| formula | space group | system | functional | remark | result | expt. |
|---|---|---|---|---|---|---|
| MgO (magnesium oxide) | Fm-3m | - | hybrid DFT (HSE06) | - | calculated band gap 6.56 eV | band gap = 7.6 eV |
| ZrSi2 | Cmcm | - | DFT-PBE | - | shear modulus 95 GPa; Young's modulus 228 GPa | Young's modulus = 262.82 GPa (293 K) |
| Li2O (lithium oxide) | P63mc | - | DFT-PBE | - | volume 8.6 Å³/atom | Li2O (Fm-3m): volume = 8.18 Å³/atom (diffraction) |
| lithium manganese phosphide Li5Mn3P4 | P-4m2 | - | DFT (r2SCAN) | the magnetic order is undecided | net magnetic moment 0.34 μB/atom | - |
| cesium lanthanum iodide CsLa2I5 | I4/mcm | compare: mixture | DFT-PBE | - | volume in PBE 42.77 Å³ per atom; formation energy in PBE -1.419 eV per atom | - |
| yttrium platinum arsenide YPt2As | Pnma | - | DFT (r2SCAN) | - | volume 18.7 Å³/atom | - |
| LuZnON | P4/nmm | - | hybrid DFT (HSE06) | - | formation energy -1.50 eV/atom | - |
| Li4Br3Cl | Pm | - | r2SCANh | - | calculated band gap 6.38 eV | - |
| strontium ruthenium technetium oxide Sr2RuTcO6 | Cmcm | - | DFT (r2SCAN) | - | largest atomic moment 1.43 μB; magnetisation 0.00 T | - |
| tungsten molybdenum oxide WMoO3 | R3c | - | r2SCAN+U | - | largest atomic moment 1.64 μB; magnetisation 0.00 T | - |
| Cr4Ge2O9 | C2 | - | r2SCAN+U | - | largest atomic moment 2.42 μB; magnetisation 0.00 T; lead of parallel spins over the best other order -32 meV per magnetic atom | - |
| CsTcH8 | Cc | compare: mixture | DFT-PBEsol | - | volume in PBEsol 10.66 Å³ per atom; formation energy in PBEsol -0.163 eV per atom | - |
| NaZnF3 (sodium zinc fluoride) | R3 | - | DFT (r2SCAN) | - | net magnetic moment 0.00 μB/atom | - |
| uranium zirconium phosphide U2ZrP3 | I4/mmm | - | DFT-PBE | - | volume 20.4 Å³/atom | - |
| TlNbOBr4 | C2 | - | r2SCAN+rVV10 | - | calculated band gap 1.30 eV | - |
| Ba2ErNbO6 | I4/m | - | DFT-PBE | - | formation energy -3.12 eV/atom | - |
| magnesium lead arsenide Mg2PbAs2 | P-3m1 | - | r2SCAN+rVV10 | - | formation energy -0.55 eV/atom | - |
| Cu3NbSe3S | R3m | - | DFT (r2SCAN) | - | formation energy -0.64 eV/atom | - |
| BaBeF4 | Pnma | - | DFT (r2SCAN) | - | volume 13.7 Å³/atom | volume = 13.86 Å³/atom (diffraction) |
| intermetallic Lu2NiIn | Fm-3m | - | DFT (r2SCAN) | - | formation energy -0.36 eV/atom | - |
| intermetallic LaCuZn3 | Cmcm | - | DFT (r2SCAN) | - | calculated band gap 0.00 eV | - |
| zinc nickel oxide ZnNi5O8 | P1 | - | r2SCAN+U | - | volume 9.8 Å³/atom | - |
| strontium calcium rhenium carbide SrCaReC2 | Pnma | - | DFT (r2SCAN) | - | calculated band gap 0.00 eV | - |
| EuTe2 (europium ditelluride) | Pnma | - | DFT-PBE | - | density 7.12 g/cm³; energy above competing phases 10 meV/atom; cohesive energy 3.40 eV/atom | - |